We ran r²SCAN on CuGdSb2 (P4/nmm) and found that its D_calc is 8.31 g/cm^3, its energy relative to the most stable decomposition products is -7 meV/atom, its atomization energy per atom is 3.95 eV/atom and its N(EF) is 0.31 per eV per atom.
We ran r²SCAN on olivine-type calcium orthogermanate and found that its shear modulus is 48 GPa and its Young's modulus is 123 GPa.
We ran Meep, on r2SCAN+U with the gap of HSE06 on double perovskite MoNiBa2O6 (gap: HSE06, wavelength: 250, period: 100, width: 30, height: 150) and found that its extinction ratio of the wire-grid polarizer at 250 nm is 43.7 dB and its WGP transmittance T at λ = 250 nm is 34 %.
When copper germanium selenide (Cu2GeSe3) (Cc) is calculated with r²SCAN, the volume is 21.6 Å³/atom. As measured, Cu2GeSe3 (Cc) has a volume of 21.48 Å³/atom (293 K, diffraction).
When zinc-blende cadmium sulfide (temperature: 300, mass of: S, mass: 12.0) is calculated with Boltzmann equation in the hybrid HSE06, with S's mass set to 12, the off-diagonal share of the phonon thermal conductivity at 300 K in an HSE06 BTE calculation with the mass of one atomic species changed is 1.00 %, the relative contribution of four-phonon processes to the scattering of heat-carrying modes at 300 K, from the HSE06 Boltzmann transport equation with the atomic mass of one element modified is 24.0 %, the Λ50% of κL accumulation (300 K, BTE, HSE06, one element's mass changed) is 360.6 nm, the HSE06 phonon BTE thermal conductivity in the a direction at 300 K with a modified mass for one atomic species is 19.35 W/m-K, the BTE-calculated LTC along the b axis at 300 K using the HSE06 hybrid functional with one element assigned a different mass is 19.35 W/m-K and the κph parallel to c at 300 K from the Peierls–Boltzmann equation at the HSE06 level, with one element assigned a different mass is 19.35 W/m-K.
We ran r2SCANh on Ba(SCN)Cl (P21/m) and found that its formation energy per atom is -1.32 eV/atom.
When W2TiO8 (C2/m) is calculated with r2SCAN+rVV10, the D_calc is 6.16 g/cm^3, the energy relative to the most stable decomposition products is 77 meV/atom and the atomization energy per atom is 6.57 eV/atom.
When monoclinic MoGd2O6(42-1) is calculated with r2SCAN+U, the surface energy per unit area is 0.83 J/m2.
We ran r²SCAN on Ru2Pa (Cmmm) and found that its volume is 17.4 Å³/atom.
When CaGe4O9 (C2) is calculated with r²SCAN, the formation energy per atom is -2.04 eV/atom.
When orthorhombic thulium orthochromite is calculated with r2SCAN+U (remark: without scattering by spins), the r2SCAN+U phonon thermal conductivity in the a direction at 300 K from Boltzmann transport theory is 9.29 W/m-K, the lattice thermal conductivity along the b axis at 300 K (BTE, r2SCAN+U) is 7.82 W/m-K, the lattice thermal conductivity along the c axis at 300 K (BTE, r2SCAN+U) is 8.38 W/m-K, the largest principal value of the r2SCAN+U BTE lattice thermal conductivity tensor at 300 K is 9.29 W/m-K and the average lattice thermal conductivity of the isotopically pure crystal at 300 K (BTE, r2SCAN+U) is 8.53 W/m-K.
When Ba5Sb2O2(100) (Cc) is calculated with r2SCAN+rVV10 (remark: may be polar), the surface energy per unit area is 0.49 J/m2.
When η′-Sn5Cu6 is calculated with r2SCAN, at 300 K with vibrations, the mean atomic volume at T = 300 K (r²SCAN, lattice vibrations included) is 17.96 Å³/atom. Measurements on it find a volume of 17.78 Å³/atom (diffraction).
When Tb2CTe (P63/mmc) is calculated with r²SCAN, the phonon MFP at 50% of cumulative κL at 300 K from the Boltzmann transport equation with r2SCAN is 14.7 nm and the relative weight of four-phonon processes in the scattering of heat-conducting phonons at 300 K (r2SCAN Boltzmann transport) is 12.5 %.
We ran HSE06 on Ti2ZnMgO6 (R3) (temperature: 300) and found that its phonon thermal conductivity along c at 300 K from Boltzmann transport calculations with the HSE06 hybrid functional is 5.29 W/m-K.
We ran r²SCAN on Sn4Mn4La3(121) (Immm) and found that its surface energy per unit area is 0.91 J/m2.
We ran Boltzmann equation in the hybrid HSE06+D3 on Al2Mg2S5 (P-3m1) (temperature: 300) and found that its HSE06-BTE ⟨κl⟩ at 300 K is 11.89 W/m-K, its phonon thermal conductivity κph in the direction where it is lowest, from the Boltzmann equation with HSE06 at 300 K is 2.19 W/m-K, its ratio of κL along the most conductive direction to that along the least conductive at 300 K (Boltzmann transport, HSE06) is 7.64, its avg. phonon linewidth/frequency (300 K, BTE, HSE06) is 1.20 % and its relative coherence contribution to the lattice thermal conductivity at 300 K (BTE, HSE06) is 1.64 %.
When PbSb2Te4 (R-3m) (temperature: 600, bands: hse06, carriers: holes, doping: 19) is calculated with perturbation theory (r2SCAN), the AMSET input high-frequency relative permittivity is 31.4.
We ran r2SCAN+rVV10 on RbAs (P2_12_12_1) and found that its formation energy per atom is -0.58 eV/atom.
When beta′-molybdenum trioxide(10-2) is calculated with r²SCAN, the surface energy per unit area is 0.65 J/m2.
We ran r2SCAN+rVV10 on BaSnSb2 (I4/mcm) and found that its total magnetic moment per atom is 0.00 μB per atom.
We ran r²SCAN on Nb4SiTe4 (Pbam) and found that its formation energy per atom is -0.73 eV/atom.
We ran r²SCAN on Mg3Ba2Si4 (C2/m) and found that its shear modulus is 42 GPa and its Young's modulus is 100 GPa.
We ran r²SCAN on Al4CdO7 (C2/c) and found that its lattice thermal conductivity along the most conductive direction at 300 K (BTE, r2SCAN) is 10.27 W/m-K.
We ran Boltzmann equation in r2SCAN, with Ti's mass set to 140 on Ti2Ce5O12 (C2/m) (temperature: 300, mass of: Ti, mass: 140.0) and found that its r²SCAN BTE mode-averaged phonon linewidth normalized by frequency at 300 K with mass substitution on one element is 3.46 %, its off-diagonal share of the phonon thermal conductivity at 300 K from r2SCAN Boltzmann transport with one atomic species assigned a different mass is 13.62 %, its four-phonon scattering fraction for heat-carrying modes at 300 K from the Boltzmann transport equation with r2SCAN and an altered atomic mass for one element is 15.7 % and its phonon mean free path at 50% cumulative lattice thermal conductivity at 300 K (BTE, r2SCAN, one element's mass changed) is 26.9 nm.
When Fe2Sr2LiN3 (C2/c) is calculated with r²SCAN, the compression modulus is 78 GPa.
When Al2CTe (I-42d) is calculated with HSE06, on the structure from r2SCAN, of the electrons alone, at long wavelengths, the refractive index from the HSE06 hybrid functional is 2.858 and the HSE06 birefringence is 0.129.
We ran DD-RSH-CAM with spin-orbit coupling on Mg2GaSbN4 (Pmn21) and found that its calculated bandgap is 3.25 eV.
When Cr5Mo11 (Pm) is calculated with r2SCAN, for the best-conducting or the mean polarisation (remark: above a zero of ε1 at 0.77 eV that is too damped to count), the lowest plasmon energy (best-conducting or mean polarization) is 10.94 eV.
We ran AMSET without the carriers' screening of phonons (r2SCAN's bands fitted to HSE06's, with spin-orbit coupling) on CdBeGe2P4 (I-4) and found that its Fröhlich scattering fraction for holes in the impurity-free crystal at 600 K is 87 %, its best-to-worst-axis S²σ ratio at 600 K from AMSET, at the hole concentration that maximises the best-axis S²σ is 1.1, its maximum p-type power factor along the best axis at 600 K from AMSET is 45.0 μW/(cm K²), its p-type conductivity at p = 10¹⁹ cm⁻³ and 600 K (AMSET) is 114 S/cm and its μp from AMSET at 600 K and 10¹⁹ holes/cm³ is 71 cm²/(V s).
We ran r²SCAN on CePd2Zn3 (P6/mmm) and found that its volume is 17.7 Å³/atom.
We ran r2SCAN with the gap of G0W0 from r2SCAN, with independent particles on zinc germanate (Zn2GeO4) (R-3) (gap: G0W0) and found that its largest principal refractive index in the long-wavelength limit is 1.72 and its Wemple–DiDomenico oscillator energy is 10.9 eV.